DFT results

| formula | space group | theory | V/N [A^3/atom] | measured |
|---|---|---|---|---|
| Zr2MnFe3 | P63/mmc | r2SCAN meta-GGA | 15 | - |
| hexagonal La3RuIn | P63/mmc | r2SCAN meta-GGA | 30 | - |
| orthorhombic Y3Pd4As4 | Immm | r2SCAN meta-GGA | 19 | - |
| tetragonal Ti3Si2 | P4/mbm | r2SCAN meta-GGA | 15 | - |
| RbNa2YI6 | R3 | r2SCAN+rVV10 | 41 | - |
| cubic NaPF6 | Fm-3m | r2SCAN+rVV10 | 14 | volume = 13.79 Å³/atom (diffraction) |
| orthorhombic Ni2GeP | Pbcm | r2SCAN meta-GGA | 13 | - |
| Hf3MoZn2 | Cmmm | r2SCAN meta-GGA | 18 | - |
| monoclinic Co3(AsO4)2·8H2O | C2/m | r2SCAN+U+rVV10 | 8 | - |
| monoclinic Ba4Mg(CN2)4F2 | P21/c | r2SCAN meta-GGA | 15 | - |
| hexagonal ScRe2 | P63/mmc | r2SCAN meta-GGA | 17 | volume = 17.23 Å³/atom (diffraction) |
| AgIn5S8 | F-43m | r2SCAN meta-GGA | 23 | - |
| orthorhombic Ba2Sb2O7 | Imma | r2SCAN meta-GGA | 15 | - |
| orthorhombic Cs2MoS4 | Pnma | r2SCAN+rVV10 | 33 | volume = 33.24 Å³/atom (diffraction) |
| orthorhombic V5GaC2 | Amm2 | r2SCAN meta-GGA | 12 | - |
| orthorhombic LaNiCd | Cmcm | r2SCAN meta-GGA | 22 | - |
| hexagonal TaNb2B6 | P6/mmm | r2SCAN meta-GGA | 9 | - |
| monoclinic Li2BeSiO4 | Pc | r2SCAN+rVV10 | 9 | volume = 8.88 Å³/atom (diffraction) |
| AlPSe2S2 | C2 | HSE06 hybrid DFT | 34 | - |
| Ba3ErMn2O9 | P63/mmc | r2SCAN meta-GGA | 14 | Ba3ErMn2O9 (Cmc21): volume = 14.12 Å³/atom (diffraction) |
| orthorhombic Ba2Sc2O5 | Ima2 | r2SCAN+rVV10 | 16 | - |
| monoclinic TaSb2 | C2/m | r2SCAN meta-GGA | 23 | - |
| orthorhombic AgSbTe | Pnma | r2SCANh | 33 | - |
| orthorhombic Nd2Ti3O8I2 | Pbcn | DFT (PBEsol) | 16 | - |
| orthorhombic Pr4Mg5Ge6 | Cmc21 | r2SCAN meta-GGA | 24 | - |
| wurtzite GaP | P63mc | r2SCAN+rVV10 | 20 | GaP (F-43m): volume = 20.24 Å³/atom (diffraction) |
| In2AlP3 | Imm2 | r2SCAN meta-GGA | 24 | - |
| triclinic LiAg4F7 | P1 | r2SCAN meta-GGA | 13 | - |
| GdNi4B | P6/mmm | r2SCAN meta-GGA | 12 | - |
| tetragonal BaFeO3 | P4/mbm | r2SCAN meta-GGA | 12 | BaFeO3 (R3m): volume = 13.08 Å³/atom (293 K, diffraction) |
| tetragonal MnNi3 | I4/mmm | r2SCAN meta-GGA | 11 | MnNi3 (Pm-3m): volume = 11.60 Å³/atom (diffraction) |
| orthorhombic Ti4AlGe6Si | Pmm2 | r2SCAN meta-GGA | 16 | - |